crystal & space group & system & functional & remark & result & expt. \\
\hline
LuLaRu6Si4 & P6/mmm & - & PBEsol & - & heat of formation -0.6 eV/atom & - \\
Na3PO4 & I-42m & - & PET-OMat-S (machine-learned potential) & - & cell volume per atom 14 Å³/atom & - \\
ZrTaC & R3m & - & PBEsol & - & cell volume per atom 15 Å³/atom & - \\
Ge2Bi2S2Te3 & Cm & - & PBE & - & direction-averaged hole mass mh (harmonic mean) 0.492 mₑ & - \\
AgMo3 & P4/mmm & - & EAM (force field) & doubtful: it relaxed to a cell whose proportions differ from the given one's by over 8% & softest optical mode frequency at q = 0 (negative if unstable) 137.0 cm^-1 & - \\
BaSrZr2O6 & Amm2 & - & rigid-ion Morse (force field) & doubtful & bulk modulus 181 GPa & - \\
AgSn2 & P6/mmm & at 6 GPa & RPBE+D3 & - & near-Fermi-level density of states (DOS, window half-width ≈ 0.2 eV) 0.383 states/eV per atom & - \\
baddeleyite-type hafnium(IV) oxide & - & - & PW91 & - & calculated band gap 4.0 eV & band gap = 5.9 eV \\